Relaxed structures from a DFT study of interstitial Pt in CdSe (P63mc)

They can include metastable forms and reference structures, such as a clean host or a free molecule. Learned potentials proposed many of the starting structures, and made any amorphous part.

A periodic cell (Cd24PtSe24), relaxed in r2SCAN+rVV10:
49
Lattice="8.6326 0 -7.0431 -4.3163 7.476 -7.0431 4.3163 7.476 7.0431" pbc="T T T"
Cd 4.337 4.988 -10.524
Cd 6.458 8.754 -10.544
Se 4.3 4.895 -7.893
Se 2.14 8.7 -7.903
Se 6.421 8.733 -7.906
Cd 6.411 6.225 -7.1
Cd 8.572 9.987 -7.052
Cd 2.179 6.193 -7.05
Cd -0.028 9.873 -6.98
Cd 4.251 9.91 -6.938
Se 6.444 6.257 -4.462
Se 4.341 2.496 -4.393
Se 8.647 2.546 -4.398
Se -2.158 6.261 -4.37
Se 2.164 6.27 -4.404
Se 8.661 9.996 -4.417
Se -0.003 9.997 -4.349
Se 4.331 10 -4.339
Se 6.498 13.742 -4.323
Cd 4.322 4.999 -3.58
Cd 8.623 5.086 -3.602
Cd 6.531 8.725 -3.558
Cd 2.201 1.245 -3.529
Cd 6.514 1.295 -3.507
Cd 0.012 5.034 -3.52
Cd 2.167 8.75 -3.511
Cd 4.326 12.502 -3.517
Cd -0.085 12.448 -3.355
Se 8.913 4.822 -1.014
Se 2.164 1.199 -0.881
Se 4.107 4.842 -0.938
Se -0.034 5.021 -0.886
Se 2.128 8.764 -0.87
Se 6.397 8.846 -0.945
Se 10.942 8.829 -0.931
Se 4.316 12.461 -0.867
Pt 8.126 7.11 -0.843
Se -0.051 12.507 -0.747
Cd 0.111 2.557 0.023
Cd 2.091 6.279 -0.016
Cd 8.69 9.836 0.015
Cd 2.16 13.679 0.029
Cd 10.763 6.403 0.096
Cd 4.218 10.025 0.107
Cd 6.059 6 0.209
Se 2.198 6.264 2.608
Se 4.351 9.998 2.705
Se 6.392 6.189 2.789
Cd 2.162 8.733 3.492

A periodic cell (Cd24PtSe24), relaxed in r2SCAN+rVV10 with forces of up to 0.23 eV/Å left:
49
Lattice="8.6326 0 -7.0431 -4.3163 7.476 -7.0431 4.3163 7.476 7.0431" pbc="T T T"
Cd 4.298 5.06 -10.59
Se 4.27 4.967 -7.962
Se 6.478 8.699 -7.858
Se 2.119 8.752 -7.856
Cd 6.445 6.14 -7.088
Cd 2.132 6.231 -7.077
Cd 8.515 2.651 -7.041
Cd -2.175 6.301 -7.039
Cd 4.309 9.936 -7.017
Cd 8.624 9.979 -7.036
Cd 6.551 13.806 -6.877
Se 8.683 1.985 -4.518
Se 4.193 2.488 -4.452
Pt 7.279 3.957 -4.548
Se 6.326 6.196 -4.485
Se 2.13 6.246 -4.439
Se -2.163 6.281 -4.399
Se 4.38 9.896 -4.375
Se 0.081 10.025 -4.391
Se 8.647 10.018 -4.399
Se 6.429 13.789 -4.271
Cd -0.015 4.992 -3.62
Cd 4.239 4.944 -3.519
Cd 2.199 8.704 -3.514
Cd 6.566 8.712 -3.482
Cd 4.346 12.392 -3.522
Cd 0.104 12.495 -3.454
Cd 6.357 1.405 -3.429
Cd -1.954 8.737 -3.407
Cd 9.116 5.089 -3.193
Se 0.016 5.057 -0.983
Se 2.067 1.305 -0.871
Se 4.3 4.97 -0.885
Se 2.141 8.732 -0.879
Se 6.452 8.693 -0.87
Se 10.767 8.736 -0.903
Se 4.273 12.473 -0.878
Se -0.013 12.486 -0.827
Se 8.723 5.014 -0.657
Cd 4.24 2.484 0.01
Cd 2.152 6.235 -0.025
Cd 6.445 6.203 -0.007
Cd 4.299 9.982 -0.027
Cd 8.615 9.965 -0.036
Se 6.536 6.215 2.637
Se 2.349 6.335 2.612
Se 4.34 9.975 2.608
Cd 2.178 8.805 3.518
Cd 6.436 8.679 3.551

A periodic cell (Cd24PtSe24), relaxed in r2SCAN+rVV10 with forces of up to 0.13 eV/Å left:
49
Lattice="8.6326 0 -7.0431 -4.3163 7.476 -7.0431 4.3163 7.476 7.0431" pbc="T T T"
Pt 3.906 7.753 -11.409
Cd 4.488 5.079 -10.569
Cd 6.478 8.585 -10.504
Se 4.355 4.977 -7.938
Se 6.52 8.702 -7.875
Se 2.105 8.764 -7.846
Cd 2.212 6.241 -7.084
Cd 6.515 6.194 -7.06
Cd 4.338 9.928 -7.071
Cd -0.048 9.981 -6.946
Se 4.163 2.631 -4.474
Se 8.837 2.639 -4.52
Se -1.914 6.148 -4.479
Se 6.489 13.515 -4.522
Se 6.542 6.245 -4.412
Se 2.251 6.292 -4.437
Se 4.354 9.978 -4.42
Se 8.672 10.043 -4.405
Se -0.027 9.941 -4.33
Cd 6.532 8.758 -3.574
Cd 0.205 4.913 -3.539
Cd 4.372 5.085 -3.489
Cd 2.183 8.77 -3.543
Cd 6.154 1.457 -3.41
Cd 8.686 5.077 -3.445
Cd 4.309 12.424 -3.448
Se 2.201 1.23 -0.929
Se 0.028 4.953 -0.914
Se 4.332 4.974 -0.859
Se 2.175 8.712 -0.898
Se 6.501 8.698 -0.926
Se 10.797 8.714 -0.947
Se 0.053 12.443 -0.943
Se 8.663 4.961 -0.848
Se 4.365 12.445 -0.848
Cd 0.02 2.435 -0.079
Cd 10.862 6.234 -0.088
Cd 8.656 9.951 -0.072
Cd 2.173 13.707 -0.052
Cd 2.155 6.222 -0.029
Cd 6.499 6.222 -0.027
Cd 4.346 9.928 -0.041
Cd 0.04 9.981 0.004
Se 2.2 6.239 2.613
Se 6.537 6.212 2.613
Se 4.331 9.927 2.596
Cd 4.358 4.98 3.465
Cd 2.15 8.732 3.46
Cd 6.452 8.684 3.494

A periodic cell (Cd24PtSe24, charge +3, atomic moments summing to 0.8 μB), relaxed in r2SCAN+rVV10 with forces of up to 0.11 eV/Å left:
49
Lattice="8.6326 0 -7.0431 -4.3163 7.476 -7.0431 4.3163 7.476 7.0431" pbc="T T T"
Pt 4.331 7.629 -13.143
Cd 4.368 4.93 -10.498
Se 4.406 4.829 -7.894
Se 2.042 8.688 -7.874
Se 6.484 8.82 -7.846
Cd 6.3 13.423 -7.219
Cd 2.344 6.219 -7.086
Cd 4.223 9.895 -7.059
Cd 8.613 2.991 -7.033
Cd 6.337 6.348 -7.017
Cd 4.411 2.371 -6.859
Cd -0.123 9.899 -6.937
Cd 8.695 9.941 -6.924
Se -2.515 6.579 -4.669
Se 6.894 14.016 -4.671
Se 2.213 6.319 -4.46
Se 8.64 2.486 -4.409
Se 6.441 6.262 -4.403
Se 4.429 9.912 -4.43
Se 4.205 2.52 -4.251
Se 8.745 9.944 -4.294
Se 0.1 9.997 -4.337
Cd 8.603 5.071 -3.589
Cd 0.374 4.843 -3.476
Cd 4.316 5.041 -3.472
Cd 6.582 8.722 -3.456
Cd 2.251 8.751 -3.461
Cd 4.003 12.248 -3.489
Cd 2.059 1.246 -3.384
Cd 6.39 1.385 -3.42
Cd 10.855 8.677 -3.352
Cd -2.048 8.893 -3.393
Se 8.453 4.873 -0.962
Se -0.03 5.333 -0.961
Se 4.556 12.371 -0.959
Se 0.042 12.428 -0.868
Se 4.225 4.892 -0.84
Se 6.61 8.662 -0.831
Se 2.225 8.794 -0.841
Se 1.909 1.168 -0.684
Se 11.021 8.632 -0.652
Cd 2.396 13.463 -0.16
Cd 6.359 6.183 -0.017
Cd 4.451 9.887 -0.001
Cd 2.233 6.336 0.061
Se 6.48 6.298 2.639
Se 4.274 9.966 2.65
Se 2.178 6.241 2.695
Cd 4.339 5.008 3.516

A periodic cell (Cd48PtSe48, charge +2), relaxed in r2SCAN+rVV10:
97
Lattice="0 0 14.0861 12.9489 7.476 0 0 14.9521 0" pbc="T T T"
Cd 10.699 13.68 -0.001
Cd 12.928 17.173 0.016
Cd 8.738 9.776 0.067
Cd 4.183 17.248 0.081
Cd 12.934 10.378 0.271
Pt 12.931 7.566 0.811
Se 11.153 6.582 2.307
Se 1.757 14.056 2.3
Se 2.179 6.335 2.633
Se 6.425 6.358 2.614
Se 4.302 10.047 2.587
Se 6.51 13.83 2.614
Se 10.755 13.809 2.634
Se 8.627 17.525 2.587
Se 12.936 17.507 2.632
Se 4.319 2.562 2.687
Se 8.611 10.04 2.674
Se 12.939 10.318 2.878
Cd 4.289 5.065 3.548
Cd 2.153 8.808 3.501
Cd 8.648 12.536 3.543
Cd 10.77 16.282 3.501
Cd 2.122 1.435 3.572
Cd 8.36 4.948 3.568
Cd 6.452 8.829 3.568
Cd 10.802 8.923 3.571
Cd 4.588 12.411 3.579
Cd 6.483 16.3 3.572
Cd 12.935 19.97 3.562
Cd 12.942 12.806 3.699
Se 8.657 5.059 6.141
Se 2.199 8.743 6.124
Se 4.265 12.538 6.147
Se 10.73 16.213 6.123
Se 2.135 1.275 6.187
Se 4.316 4.966 6.179
Se 6.478 8.77 6.192
Se 10.797 8.758 6.185
Se 8.613 12.44 6.173
Se 6.456 16.235 6.195
Se 12.934 19.912 6.174
Se 12.941 12.589 6.299
Cd 12.937 17.367 6.943
Cd 6.445 6.264 7.018
Cd 4.311 10.028 7.021
Cd 12.943 10.054 7.009
Cd 6.483 13.727 7.022
Cd 8.619 17.499 7.019
Cd 4.288 2.489 7.117
Cd 2.221 6.288 7.086
Cd 10.825 6.284 7.055
Cd 8.646 9.97 7.121
Cd 2.091 13.757 7.069
Cd 10.709 13.757 7.078
Se 12.935 17.269 9.573
Se 2.192 6.218 9.715
Se 6.413 6.198 9.659
Se 4.328 9.947 9.659
Se 12.939 9.993 9.668
Se 2.146 13.672 9.708
Se 6.508 13.67 9.662
Se 10.731 13.688 9.708
Se 8.595 17.418 9.656
Se 10.77 21.15 9.695
Se 8.698 9.882 9.768
Se 4.226 17.356 9.766
Cd 12.929 19.769 10.303
Cd 8.569 4.958 10.487
Cd 6.474 8.688 10.531
Cd 4.35 12.435 10.495
Cd 12.936 12.494 10.484
Cd 6.447 16.16 10.532
Cd 2.032 1.195 10.633
Cd 4.301 4.912 10.592
Cd 2.176 8.711 10.564
Cd 10.897 8.669 10.62
Cd 8.622 12.389 10.59
Cd 10.745 16.181 10.556
Se 12.915 19.54 12.941
Se 8.502 4.921 13.143
Se 12.932 12.62 13.147
Se 4.264 4.798 13.238
Se 6.553 8.643 13.188
Se 2.233 8.682 13.205
Se 8.649 12.277 13.236
Se 4.401 12.402 13.15
Se 6.364 16.116 13.188
Se 10.681 16.149 13.199
Se 11.051 8.593 13.349
Se 1.868 1.115 13.357
Cd 2.086 13.337 13.76
Cd 10.801 20.826 13.773
Cd 4.411 9.919 14.023
Cd 8.51 17.39 14.025
Cd 2.218 6.209 14.082
Cd 6.358 6.168 14.057
Cd 6.554 13.642 14.056

A periodic cell (Cd48PtSe48), relaxed in r2SCAN+rVV10:
97
Lattice="0 0 14.0861 12.9489 7.476 0 0 14.9521 0" pbc="T T T"
Cd 4.263 9.978 0.006
Cd 8.511 10.008 0.029
Cd 10.69 13.783 0.026
Cd 8.591 17.481 0.008
Cd 4.187 2.53 0.179
Cd 2.065 13.788 0.191
Pt 1.509 1.618 0.874
Se 0.047 2.46 2.641
Se 2.232 6.238 2.628
Se 6.524 6.216 2.636
Se 0.038 9.931 2.637
Se 6.519 13.682 2.617
Se 10.817 21.111 2.628
Se 4.37 9.917 2.652
Se 8.685 9.942 2.656
Se 10.842 13.678 2.654
Se 8.697 17.419 2.654
Se 2.233 13.607 2.811
Se 4.429 17.43 2.802
Cd 0.1 4.971 3.456
Cd 4.374 4.997 3.548
Cd 10.847 8.636 3.462
Cd 2.197 8.726 3.544
Cd 6.529 8.691 3.536
Cd 0.014 12.403 3.546
Cd 8.664 12.447 3.503
Cd 10.842 16.171 3.538
Cd 8.643 19.896 3.542
Cd 4.44 12.378 3.565
Cd 2.249 16.14 3.605
Cd 6.589 16.137 3.561
Se 0.001 5.003 6.115
Se 10.775 8.713 6.119
Se 8.611 12.474 6.147
Se 2.156 1.248 6.233
Se 4.328 5.007 6.183
Se 8.621 4.979 6.181
Se 2.16 8.737 6.183
Se 6.457 8.71 6.177
Se 4.361 12.444 6.2
Se 6.507 16.171 6.197
Se 10.791 16.224 6.177
Se 12.934 19.917 6.182
Cd 2.154 6.236 7.019
Cd 10.784 6.233 7.02
Cd 8.623 9.976 6.98
Cd 12.912 9.992 6.977
Cd 2.17 13.664 6.99
Cd 10.781 13.714 6.974
Cd 4.358 17.458 6.995
Cd 6.484 6.234 7.087
Cd 0.003 9.962 7.087
Cd 4.318 9.963 7.093
Cd 6.483 13.705 7.13
Cd 8.633 17.449 7.089
Se 4.298 2.504 9.637
Se 8.548 10.01 9.626
Se 12.79 10.064 9.639
Se 2.141 13.713 9.635
Se 10.706 13.768 9.622
Se 6.452 6.242 9.723
Se 2.181 6.255 9.661
Se 4.278 10.024 9.729
Se 8.559 17.456 9.726
Se 12.93 17.459 9.725
Se 10.785 21.145 9.663
Se 6.434 13.733 9.764
Cd 2.026 1.319 10.226
Cd 10.662 8.69 10.433
Cd 12.9 12.595 10.433
Cd 4.297 4.959 10.578
Cd 8.617 4.994 10.586
Cd 2.145 8.731 10.584
Cd 6.428 8.744 10.562
Cd 0.017 12.488 10.589
Cd 8.612 12.472 10.573
Cd 10.744 16.238 10.561
Cd 4.264 12.515 10.664
Cd 6.398 16.222 10.663
Se 2.508 15.987 12.851
Se 10.563 8.676 13.082
Se 12.875 12.681 13.083
Se 4.325 4.962 13.221
Se 8.639 5.016 13.223
Se 2.129 8.701 13.222
Se 6.408 8.728 13.204
Se 0.023 12.462 13.229
Se 8.581 12.485 13.214
Se 10.744 16.248 13.203
Se 4.22 12.474 13.296
Se 6.407 16.273 13.296
Cd 12.601 10.171 13.534
Cd 6.397 13.75 14.043
Cd 2.177 6.193 14.073
Cd 6.472 6.242 14.077
Cd 12.927 17.437 14.078
Cd 10.832 21.19 14.074

A periodic cell (Cd48PtSe48, charge +1, atomic moments summing to 0.8 μB), relaxed in r2SCAN+rVV10:
97
Lattice="0 0 14.0861 12.9489 7.476 0 0 14.9521 0" pbc="T T T"
Cd 0.016 2.488 0.019
Cd 2.142 6.223 0.043
Cd 6.469 6.227 0.029
Cd 10.818 6.251 0.045
Cd 4.318 9.969 0.037
Cd 8.677 9.99 0.05
Cd 2.157 13.694 0.03
Cd 6.481 13.688 0.026
Cd 10.795 13.704 0.022
Cd 8.625 17.401 0.046
Cd 12.906 17.466 0.05
Cd 4.313 17.388 0.051
Se 0.004 2.49 2.657
Se 2.146 6.226 2.673
Se 6.48 6.223 2.667
Se 10.795 6.241 2.675
Se 4.309 9.969 2.667
Se 8.65 9.976 2.679
Se 2.158 13.696 2.667
Se 6.468 13.693 2.663
Se 10.791 13.704 2.659
Se 4.314 17.416 2.68
Se 8.619 17.426 2.676
Se 12.914 17.459 2.677
Cd 4.311 4.968 3.491
Cd 2.134 8.732 3.487
Cd 6.48 8.728 3.494
Cd 10.802 8.727 3.549
Cd 4.312 12.457 3.548
Cd 8.632 12.468 3.536
Cd 12.936 12.451 3.538
Cd 2.147 16.186 3.54
Cd 10.776 16.186 3.548
Cd 8.646 19.922 3.519
Cd 6.47 16.175 3.553
Cd 12.946 19.946 3.551
Se 4.295 4.969 6.139
Se 2.108 8.74 6.128
Se 6.47 8.743 6.14
Se 10.792 8.722 6.194
Se 4.311 12.445 6.191
Se 12.939 12.45 6.183
Se 8.632 12.467 6.18
Se 2.151 16.182 6.184
Se 6.467 16.181 6.197
Se 10.771 16.194 6.19
Se 8.642 19.922 6.157
Se 12.937 19.945 6.194
Cd 6.457 6.239 6.91
Cd 0.004 2.486 7.047
Cd 4.308 2.49 7.017
Cd 2.152 6.255 6.958
Cd 4.279 9.931 6.98
Cd 8.627 9.972 7.015
Cd 2.156 13.693 7.048
Cd 6.467 13.689 7.05
Cd 10.788 13.706 7.045
Cd 8.618 17.445 7.048
Cd 12.919 17.453 7.044
Cd 10.776 6.229 7.05
Se 6.673 6.143 9.574
Se 2.183 6.367 9.625
Se 4.194 9.873 9.644
Se 0.051 2.516 9.698
Se 10.793 6.27 9.703
Pt 4.612 7.299 9.712
Se 8.683 9.999 9.672
Se 6.478 13.646 9.7
Se 2.184 13.666 9.697
Se 10.834 13.711 9.692
Se 4.319 17.387 9.674
Se 8.591 17.423 9.701
Se 12.85 17.501 9.689
Cd 0.018 4.989 10.604
Cd 10.835 8.758 10.595
Cd 4.323 12.446 10.615
Cd 8.677 12.484 10.59
Cd 6.463 16.136 10.598
Cd 2.163 16.154 10.59
Cd 10.751 16.186 10.594
Cd 12.945 19.974 10.595
Cd 4.283 4.802 10.706
Cd 1.964 8.813 10.716
Cd 6.603 8.865 10.699
Cd 8.826 19.823 10.723
Se 0.007 4.983 13.225
Se 10.803 8.729 13.227
Se 4.317 12.444 13.233
Se 8.642 12.462 13.224
Se 2.159 16.178 13.224
Se 6.47 16.176 13.23
Se 10.785 16.192 13.228
Se 12.947 19.939 13.23
Se 4.307 4.948 13.305
Se 2.134 8.73 13.304
Se 6.503 8.736 13.298
Se 8.646 19.923 13.311

A periodic cell (Cd48PtSe48, charge +3, atomic moments summing to 0.8 μB), relaxed in r2SCAN+rVV10:
97
Lattice="0 0 14.0861 12.9489 7.476 0 0 14.9521 0" pbc="T T T"
Cd 8.764 9.86 0.053
Cd 4.254 17.34 0.064
Pt 0.041 0.217 0.956
Se 11.222 6.604 2.368
Se 1.815 14.061 2.378
Se 0.019 2.518 2.607
Se 2.173 6.264 2.601
Se 6.459 6.357 2.601
Se 0.002 10.012 2.597
Se 4.271 10.012 2.587
Se 10.762 13.739 2.615
Se 6.481 13.812 2.597
Se 8.675 17.482 2.583
Se 4.383 2.585 2.673
Se 8.591 10.046 2.662
Cd 4.329 5.081 3.544
Cd 2.126 8.747 3.508
Cd 8.607 12.534 3.549
Cd 12.947 12.621 3.529
Cd 10.822 16.229 3.506
Cd 8.29 4.86 3.622
Cd 6.436 8.825 3.57
Cd 0.029 12.433 3.588
Cd 4.551 12.392 3.558
Cd 6.52 16.273 3.567
Cd 2.265 1.451 3.658
Cd 10.715 8.927 3.652
Se 2.174 8.735 6.125
Se 4.262 12.526 6.13
Se 12.935 12.478 6.142
Se 10.766 16.22 6.124
Se 2.15 1.283 6.24
Se 4.329 4.973 6.167
Se 8.652 5.045 6.17
Se 6.491 8.772 6.187
Se 10.8 8.756 6.237
Se 8.603 12.439 6.171
Se 6.46 16.235 6.186
Se 12.947 19.922 6.191
Cd 2.173 6.246 6.991
Cd 6.446 6.276 7.033
Cd 4.31 10.009 6.997
Cd 6.47 13.731 7.015
Cd 10.748 13.732 6.989
Cd 12.946 17.394 7.007
Cd 8.63 17.475 7.023
Cd 0 2.542 7.094
Cd 4.319 2.511 7.129
Cd 10.828 6.263 7.067
Cd 8.638 9.981 7.147
Cd 2.113 13.744 7.083
Se 2.194 6.231 9.628
Se 0.004 9.877 9.641
Se 4.347 9.961 9.635
Se 10.749 13.714 9.626
Se 0.006 2.532 9.74
Se 6.426 6.226 9.667
Se 2.152 13.696 9.724
Se 6.509 13.683 9.651
Se 8.609 17.44 9.656
Se 10.784 21.16 9.712
Se 8.714 9.896 9.788
Se 4.257 17.378 9.775
Cd 12.943 12.547 10.432
Cd 12.942 19.837 10.423
Cd 4.298 4.944 10.546
Cd 8.577 4.978 10.479
Cd 2.203 8.71 10.509
Cd 6.481 8.712 10.537
Cd 4.35 12.444 10.468
Cd 8.646 12.422 10.534
Cd 6.475 16.167 10.523
Cd 10.758 16.19 10.519
Cd 2.081 1.211 10.64
Cd 10.894 8.665 10.632
Se 8.486 4.934 13.136
Se -0.001 5.328 13.084
Se 4.471 12.405 13.125
Se 12.944 19.805 13.091
Se 4.269 4.865 13.196
Se 6.596 8.681 13.189
Se 2.245 8.776 13.157
Se 8.696 12.336 13.187
Se 6.391 16.144 13.178
Se 10.734 16.247 13.168
Se 1.944 1.166 13.395
Se 11.075 8.632 13.392
Cd 2.255 13.414 13.865
Cd 10.691 20.9 13.896
Cd 0.037 3.007 14.038
Cd 6.36 6.21 14.044
Cd 2.262 6.315 14.048
Cd 0.017 9.848 14.047
Cd 4.445 9.931 14.029
Cd 6.6 13.672 14.041
Cd 8.533 17.407 14.02
Cd 10.689 13.787 14.067

A periodic cell (Cd48PtSe48, charge +2), relaxed in r2SCAN+rVV10:
97
Lattice="0 0 14.0861 12.9489 7.476 0 0 14.9521 0" pbc="T T T"
Cd 0.008 2.47 0.044
Cd 6.473 6.215 0.036
Cd 10.806 6.271 0.044
Cd 6.478 13.693 0.046
Cd 10.783 13.714 0.045
Cd 8.6 17.388 0.048
Cd 2.139 6.238 0.06
Cd 4.295 9.941 0.054
Cd 8.672 10.009 0.086
Cd 2.135 13.691 0.052
Cd 4.292 17.382 0.073
Cd 12.854 17.49 0.097
Se 2.137 6.232 2.685
Se 6.468 6.226 2.674
Se 10.788 6.259 2.67
Se 4.301 9.963 2.679
Se 8.632 9.982 2.706
Se 12.945 9.972 2.676
Se 2.158 13.691 2.68
Se 6.457 13.691 2.676
Se 10.793 13.697 2.676
Se 4.295 17.423 2.696
Se 8.599 17.414 2.673
Se 12.883 17.474 2.71
Cd 4.301 4.976 3.507
Cd 2.113 8.742 3.476
Cd 6.465 8.723 3.524
Cd 8.626 12.479 3.547
Cd 2.132 16.179 3.549
Cd 8.643 19.918 3.474
Cd 10.788 8.736 3.561
Cd 4.307 12.445 3.559
Cd 12.939 12.455 3.564
Cd 6.45 16.175 3.559
Cd 10.75 16.178 3.556
Cd 12.931 19.969 3.561
Se 2.089 8.756 6.123
Se 8.656 19.914 6.125
Se 0.012 4.983 6.214
Se 4.28 4.987 6.161
Se 6.443 8.743 6.17
Se 10.774 8.732 6.206
Se 4.315 12.43 6.209
Se 8.632 12.478 6.192
Se 2.138 16.178 6.196
Se 6.445 16.19 6.203
Se 10.751 16.19 6.194
Se 12.923 19.965 6.198
Cd 6.482 6.219 6.86
Cd 4.287 2.504 7.007
Cd 2.154 6.292 6.994
Cd 4.251 9.93 7.015
Cd 8.607 9.98 7.004
Cd 12.939 9.958 7.041
Cd 2.155 13.69 7.033
Cd 6.467 13.702 7.04
Cd 10.794 13.705 7.034
Cd 8.603 17.448 7.027
Cd 12.901 17.464 7.01
Cd 10.761 6.237 7.053
Se 6.681 6.145 9.561
Se 0.056 2.506 9.699
Se 10.752 6.333 9.706
Se 2.277 6.555 9.678
Pt 4.655 7.28 9.685
Se 4.07 9.687 9.694
Se 8.654 10.032 9.671
Se 2.17 13.626 9.694
Se 6.502 13.657 9.699
Se 10.851 13.746 9.693
Se 4.275 17.391 9.675
Se 8.519 17.446 9.687
Se 12.684 17.593 9.653
Cd 10.803 8.813 10.612
Cd 8.705 12.507 10.611
Cd 2.152 16.115 10.604
Cd 6.415 16.154 10.612
Cd 10.654 16.217 10.613
Cd 12.88 20.041 10.615
Cd 12.862 12.401 10.674
Cd 4.347 12.585 10.69
Cd 8.864 19.81 10.749
Cd 4.208 4.775 10.752
Cd 6.587 8.941 10.764
Cd 1.714 8.962 10.8
Se 10.786 8.751 13.234
Se 8.639 12.471 13.236
Se 2.146 16.165 13.232
Se 6.44 16.17 13.235
Se 10.764 16.193 13.236
Se 12.928 19.95 13.237
Se 0.003 4.979 13.266
Se 4.295 4.95 13.327
Se 2.08 8.749 13.346
Se 6.497 8.735 13.335
Se 4.308 12.429 13.277
Se 8.647 19.914 13.325

A periodic cell (Cd24PtSe24, charge +2), relaxed in r2SCAN+rVV10:
49
Lattice="8.6326 0 -7.0431 -4.3163 7.476 -7.0431 4.3163 7.476 7.0431" pbc="T T T"
Cd 2.078 8.651 -10.579
Cd 6.371 8.69 -10.561
Se 4.292 5.079 -7.959
Se 2.094 8.733 -7.959
Se 6.439 8.746 -7.915
Cd 4.529 2.648 -7.142
Cd 6.468 6.262 -7.067
Cd 4.26 9.955 -7.075
Cd 8.599 9.974 -7.063
Cd 6.437 13.671 -7.054
Cd 8.594 2.536 -6.998
Cd -2.199 6.205 -6.954
Cd 2.12 6.249 -7.049
Cd 0.007 9.994 -7
Se 8.515 2.488 -4.372
Se 4.086 2.552 -4.381
Se 6.466 6.161 -4.416
Se 2.152 6.309 -4.427
Se -0.086 9.913 -4.379
Se 4.31 9.91 -4.417
Se 8.763 9.972 -4.407
Se 6.451 13.68 -4.423
Se -2.131 6.188 -4.34
Cd 6.545 8.705 -3.858
Cd 8.629 4.976 -3.494
Cd 0.077 5.061 -3.471
Cd 4.246 5.088 -3.494
Cd 2.11 8.766 -3.512
Cd -0.058 12.354 -3.453
Cd 4.374 12.369 -3.517
Cd 8.626 12.474 -3.55
Se 6.514 8.614 -1.026
Se -0.021 4.991 -0.855
Se 4.299 4.979 -0.878
Se 8.606 4.972 -0.87
Se 2.102 8.671 -0.874
Se 10.83 8.693 -0.916
Se 4.275 12.529 -0.895
Se -0.019 12.467 -0.837
Se 2.129 1.244 -0.707
Cd 4.096 10.083 -0.083
Cd 2.149 6.181 0.018
Cd 6.453 6.158 0.045
Pt 6.474 9.419 1.192
Se 2.171 6.178 2.648
Se 6.457 6.011 2.675
Se 4.54 10.012 2.674
Cd 2.229 8.628 3.494
Cd 6.471 8.319 3.825

A periodic cell (Cd24PtSe24, charge +2), relaxed in r2SCAN+rVV10:
49
Lattice="8.6326 0 -7.0431 -4.3163 7.476 -7.0431 4.3163 7.476 7.0431" pbc="T T T"
Pt 4.381 7.513 -11.395
Cd 1.971 8.715 -10.369
Se 6.502 8.728 -7.873
Se 4.307 4.956 -7.801
Se 2.148 8.73 -7.8
Cd 2.163 6.23 -6.982
Cd 6.478 6.235 -7.036
Cd 4.343 9.963 -7.038
Se -2.178 6.209 -4.467
Se 6.537 13.731 -4.491
Se 4.325 2.535 -4.39
Se 8.609 2.485 -4.449
Se 6.425 6.24 -4.401
Se 2.087 6.263 -4.355
Se 0.086 10.013 -4.409
Se 4.378 10.001 -4.397
Se 8.656 9.951 -4.405
Cd 2.163 1.275 -3.555
Cd 4.265 5.027 -3.495
Cd 8.569 5.099 -3.451
Cd 6.503 8.713 -3.501
Cd 2.225 8.75 -3.492
Cd 0.064 4.864 -3.434
Cd -1.965 8.823 -3.425
Cd 4.24 12.412 -3.418
Cd 8.552 12.292 -3.325
Se 2.166 1.265 -0.916
Se 4.312 4.994 -0.867
Se 2.165 8.724 -0.869
Se 6.476 8.714 -0.874
Se 10.773 8.718 -0.913
Se 0.019 12.443 -0.916
Se -0.013 4.98 -0.837
Se 8.628 4.97 -0.849
Se 4.339 12.471 -0.83
Cd -0.015 2.456 -0.09
Cd 10.817 6.225 -0.125
Cd 2.14 13.732 -0.106
Cd 4.275 2.52 -0.003
Cd 2.159 6.239 -0.017
Cd 6.465 6.231 -0.016
Cd 8.63 9.907 0.021
Cd 0.032 9.981 0.003
Cd 4.324 9.953 -0.021
Se 2.143 6.155 2.628
Se 6.544 6.26 2.627
Se 4.295 9.932 2.618
Cd 4.364 5.031 3.495
Cd 2.16 8.655 3.495

A periodic cell (Cd24PtSe24), relaxed in r2SCAN+rVV10 with forces of up to 0.14 eV/Å left:
49
Lattice="8.6326 0 -7.0431 -4.3163 7.476 -7.0431 4.3163 7.476 7.0431" pbc="T T T"
Cd 4.31 5.05 -10.639
Cd 2.221 8.708 -10.599
Cd 6.463 8.72 -10.579
Se 4.502 4.836 -8.036
Se 6.622 8.805 -7.962
Se 2.09 8.894 -7.991
Pt 3.819 7.168 -7.865
Cd 8.576 2.514 -7.058
Cd 4.392 9.864 -7.01
Cd 1.761 6.009 -6.85
Cd 6.411 6.371 -6.934
Se 6.451 13.719 -4.455
Se 8.658 2.514 -4.424
Se -2.136 6.253 -4.433
Se 4.33 9.971 -4.376
Se 8.63 9.995 -4.391
Se 4.332 2.506 -4.334
Se 2.071 6.181 -4.261
Se 6.478 6.248 -4.311
Se 0.023 9.978 -4.332
Cd 4.321 12.477 -3.572
Cd 2.159 1.262 -3.524
Cd 4.306 5.004 -3.499
Cd 8.641 4.977 -3.479
Cd 2.192 8.709 -3.518
Cd 10.77 8.738 -3.511
Cd 6.491 8.753 -3.49
Cd -0.092 4.97 -3.368
Se 2.121 1.28 -0.88
Se 4.294 4.975 -0.852
Se 2.162 8.676 -0.872
Se 10.744 8.733 -0.871
Se 4.109 12.331 -0.931
Se -0.041 12.486 -0.888
Se 8.617 4.909 -0.847
Se -0.081 5.031 -0.757
Se 6.458 8.696 -0.845
Cd 10.732 6.232 -0.051
Cd 2.132 6.199 0.026
Cd 6.479 6.183 -0.005
Cd 0.102 10.027 0.03
Cd 2.079 13.752 -0.016
Cd 4.208 2.529 0.112
Cd 4.29 9.883 0.06
Cd 8.583 9.895 0.111
Se 6.47 6.254 2.641
Se 2.147 6.245 2.671
Se 4.305 9.991 2.692
Cd 4.316 5.014 3.519
